First-principles data

According to HSE06, T2-MgAl<sub>2</sub>C<sub>2</sub> has a computed minimum vertical band gap of 3.986 eV. At the revPBE+D3(BJ) level, In2AlAs2Sb (I-4m2) (remark: doubtful: the gap is so narrow that the bands may be crossed or inverted) shows a computed minimum vertical band gap of 0.101 eV. At the rev-vdW-DF2 level, BN (P6<sub>3</sub>/mmc) shows a computed minimum vertical band gap of 5.125 eV. Measurements on BN (hexagonal (h-BN), P63/mmc) find a smallest direct gap of 6.45 eV (film, doped, 300 K, photocurrent excitation spectroscopy). At the PBEsol level, B2NP (P-4m2) (+3% uniaxial strain along [001]) shows a computed minimum vertical band gap of 0.397 eV. At the PBE0@PBE level, wurtzite BP (P63mc) (+2.4% biaxial strain in the (11-20) plane, other dimensions held) shows a computed minimum vertical band gap of 4.001 eV. In the lab, BP (F-43m) shows a smallest direct gap of 4.25 eV (film, photo- and electroreflectance). According to PBEsol, wurtzite MgSe (P63mc) has a computed minimum vertical band gap of 2.522 eV. Experimentally, MgSe (zincblende, F-43m) has a band gap of 4.0 eV. At the PBEsol level, O3-NaScO<sub>2</sub> (R-3m) shows a computed minimum vertical band gap of 4.747 eV. At the GW (G0W0@PBE) level, the magnesium carbide Mg<sub>2</sub>C (Fm-3m) shows a computed minimum vertical band gap of 2.195 eV. According to GW (G0W0@PBE), fluorite-type SrCl<sub>2</sub> (uniaxial strain ∥ [111]: -3%) has a computed minimum vertical band gap of 8.035 eV. Experiment gives unstrained SrCl2 (Fm-3m) a band gap of 7.5 eV (Cl K and L2). According to HSE06@PBE, 3C-SiC (F-43m) has a computed minimum vertical band gap of 5.762 eV. Measurements on it find a smallest direct gap of 6.0 eV (3C, 298 K). According to HSE06@PBE, zincblende CdS ((111)-plane biaxial strain: -2.25%) has a computed minimum vertical band gap of 1.998 eV. In the lab, unstrained CdS (sphalerite, F-43m) shows a band gap of 2.4 eV. According to HSE06@PBE, Al<sub>3</sub>PAs<sub>2</sub> (I-4m2) has a computed minimum vertical band gap of 2.519 eV. At the r2SCAN level, cubic perovskite KTaO<sub>3</sub> ((001)-plane biaxial strain: -2%) shows a computed minimum vertical band gap of 3.265 eV. As measured, unstrained KTaO3 (Pm-3m) has a smallest direct gap of 4.15 eV (295 K, spectroscopic ellipsometry). At the GW (G0W0@PBE) level, SiGe (P-6m2) shows a computed minimum vertical band gap of 1.107 eV. According to PBEsol+D3, In2AlN3 (I-4m2) has a computed minimum vertical band gap of 0.623 eV. At the GW (G0W0@PBE) level, rocksalt CsCl (Fm-3m) shows a computed minimum vertical band gap of 7.652 eV. Measurements on CsCl (Pm-3m) find a band gap of 8.3 eV. At the GFN1-xTB (tight binding) level, cubic diamond (C) (+1.6% [001] uniaxial strain, lateral dimensions fixed) shows a computed minimum vertical band gap of 5.806 eV. Experimentally, unstrained C (diamond, Fd-3m) has a smallest direct gap of 7.4 eV (298 K). According to WC, cubic CdF<sub>2</sub> (at 3 GPa) has a computed minimum vertical band gap of 3.392 eV. Experiment gives CdF2 (Fm-3m) at ambient pressure a smallest direct gap of 8.7 eV. According to r2SCAN, B<sub>2</sub>AsSb (R3m) ((11-20)-plane biaxial strain: +3%) has a computed minimum vertical band gap of 1.202 eV. At the GW (G0W0@PBE) level, rocksalt RbH shows a computed minimum vertical band gap of 5.221 eV. In the lab, RbH (Fm-3m) shows a band gap of 4.91 eV (powder, optical transmission). According to GLLB-SC, vacancy-ordered double perovskite Cs<sub>2</sub>SnCl<sub>6</sub> has a computed minimum vertical band gap of 5.003 eV. Measurements on Cs2SnCl6 (Fm-3m) find an optical gap of 4.39 eV (powder, UV-vis absorption edge). According to GW (G0W0@PBE), GaBP<sub>2</sub> (P-4m2) (at 3 GPa) has a computed minimum vertical band gap of 1.383 eV. According to PBEsol, InAl<sub>2</sub>P<sub>2</sub>As (I-4m2) (lattice parameters set to GaAl<sub>2</sub>P<sub>2</sub>As values) has a computed minimum vertical band gap of 1.569 eV. According to PBE+U, zincblende ZnO has a computed minimum vertical band gap of 1.005 eV. Measurements on ZnO (F-43m) find a band gap of 3.27 eV (zinc blende). According to GW (G0W0@PBEsol), zincblende GaAs (F-43m) (at 4 GPa) has a computed minimum vertical band gap of 1.776 eV. Experiment gives GaAs (sphalerite, F-43m) at ambient pressure a band gap of 1.43 eV (at Γ). According to PBEsol, zincblende AlAs (F-43m) ((111)-plane biaxial strain: +0.8%) has a computed minimum vertical band gap of 1.722 eV. In the lab, unstrained AlAs (F-43m) shows a smallest direct gap of 3.1 eV. According to PBE+U, delafossite LaCuO<sub>2</sub> (R-3m) has a computed minimum vertical band gap of 3.130 eV. At the GW (G0W0@LDA) level, cubic BaF<sub>2</sub> (at 8 GPa) shows a computed minimum vertical band gap of 10.60 eV. In the lab, BaF2 (Fm-3m) at ambient pressure shows a smallest direct gap of 11.0 eV (far-UV reflectance). At the HSE06@PBE level, MgZn2Te3 (I-4m2) shows a computed minimum vertical band gap of 2.375 eV. According to GW (G0W0@PBE), InGaAlP3 (P3m1) (+2.4% uniaxial strain along [0001]) has a computed minimum vertical band gap of 1.754 eV. According to LAK, K4CdAs2 (R-3m) has a computed minimum vertical band gap of 1.080 eV. At the PBE0@PBE level, the indium aluminum nitride InAlN<sub>2</sub> (R3m) ((0001)-plane biaxial strain: +1%) shows a computed minimum vertical band gap of 2.533 eV. In the lab, Al0.5In0.5N (alloy, wurtzite, P63mc) shows an optical gap of 2.56 eV (film, sputtered on sapphire, degenerate n-type 10^20-10^21 cm-3, Burstein-Moss shifted).